{"formula": "Cd1 Cl2", "sg": "R-3m, rhombohedral", "case": "two-dimensional (2D) nanosheet, 3 layers thick", "xc": "HSE06@PBE", "calculated min. direct gap [eV]": 4.944, "lab value": "bulk Cd1 Cl2 (R-3m): band gap 6.4 eV (single crystal, near-normal-incidence reflectance)"}
{"formula": "ordered WS1.5Se0.5", "sg": "Pmn2_1, orthorhombic", "case": "two-dimensional (2D) nanosheet, 2 layers thick", "xc": "HSE", "calculated min. direct gap [eV]": 1.952}
{"formula": "ordered Ge0.5Si0.5O2", "sg": "P-42_1m, tetragonal", "case": "(001)-oriented surface, 11.1 Å thick film", "xc": "PBE0@PBE", "calculated min. direct gap [eV]": 3.767}
{"formula": "NaCl-type NaBr", "case": "(001)-oriented surface, 9.1 Å thick film", "xc": "GGA-PBE", "calculated min. direct gap [eV]": 4.207, "lab value": "bulk NaBr (NaCl structure, Fm-3m): band gap 7.5 eV (approximate value)"}
{"formula": "B2 Ba2 Ca1 O6", "sg": "C2/m, monoclinic", "case": "(100)-oriented surface, 4.2 Å thick film", "xc": "HSE06@PBE", "calculated min. direct gap [eV]": 3.733}
{"formula": "ordered W0.5Mo0.5Te2", "sg": "Cm, monoclinic", "xc": "HSE", "calculated min. direct gap [eV]": 1.435}
{"formula": "Ga2 In1 N3", "sg": "Cmc2_1, orthorhombic", "case": "(110)-oriented surface, 9.9 Å thick film", "xc": "HSE06@PBE", "calculated min. direct gap [eV]": 2.139}
{"formula": "B2 In1 N3", "sg": "R-3c, rhombohedral", "case": "two-dimensional (2D) nanosheet, 1L", "xc": "rev-vdW-DF2", "calculated min. direct gap [eV]": 3.008}